AgSn₃ intermetallic [I4/mmm, tetragonal] | GGA-PBEsol | volume: 23.9 Å³/atom
zinc-blende cadmium(II) selenide [F-43m, cubic], -2.4% uniaxial strain along [001] | bond-order (force field) | volume: 27.5 Å³/atom; vs measured: unstrained CdSe (P63mc): volume 28.05 Å³/atom (diffraction)
rutile ruthenium oxide, +1% uniaxial strain along [001] | GGA-PBEsol | volume: 10.3 Å³/atom; vs measured: unstrained RuO2 (P42/mnm): volume 10.45 Å³/atom (diffraction)
CoCuAg₂ intermetallic [Fm-3m, cubic] | GGA-PBEsol | volume: 13.9 Å³/atom
wurtzite boron monophosphide, at 1.5 GPa | PET-OMat-S+D3(BJ) (machine-learned potential) | volume: 11.3 Å³/atom; vs measured: BP (F-43m) at ambient pressure: volume 11.68 Å³/atom (diffraction)
wurtzite gallium monophosphide [P6₃mc, hexagonal] | GFN1-xTB (tight binding) | volume: 22.5 Å³/atom; vs measured: GaP (F-43m): volume 20.24 Å³/atom (diffraction)
cassiterite (tin(IV) oxide) | LDA | volume: 11.7 Å³/atom; vs measured: volume 11.92 Å³/atom (diffraction)
Ga₃PAs₂ [I-4m2, tetragonal] | MACE-MPA-0 (machine-learned potential) | volume: 22.7 Å³/atom
cristobalite-type boron orthophosphate [I-4, tetragonal], at 16 GPa | r²SCAN | volume: 8.7 Å³/atom; vs measured: BPO4 (I-4) at ambient pressure: volume 10.38 Å³/atom (diffraction)
γ-TiCu [P4/nmm], at 1.5 GPa | r²SCAN | volume: 14.0 Å³/atom; vs measured: TiCu (P4/nmm) at ambient pressure: volume 14.22 Å³/atom (diffraction)
ordered YSe₀.₅S₀.₅ [P4/mmm, tetragonal] | PET-OMAD-S (machine-learned potential) | volume: 21.7 Å³/atom
wurtzite AlN [P63mc] | r²SCAN+D4 | volume: 10.3 Å³/atom; vs measured: volume 10.43 Å³/atom (diffraction)
NbWMo2 [Cmmm] | LDA | volume: 15.5 Å³/atom
delta-titanium(II) hydride [Fm-3m, cubic] | GGA-PBE | volume: 7.2 Å³/atom; vs measured: volume 7.25 Å³/atom (diffraction)
cubic barium difluoride, +1.2% uniaxial strain along [001] | GGA-PBEsol | volume: 19.6 Å³/atom; vs measured: unstrained BaF2 (Fm-3m): volume 19.86 Å³/atom (diffraction)
niobium vanadium nitride NbVN₂ [P-6m2, hexagonal] | GGA-PBE | volume: 9.9 Å³/atom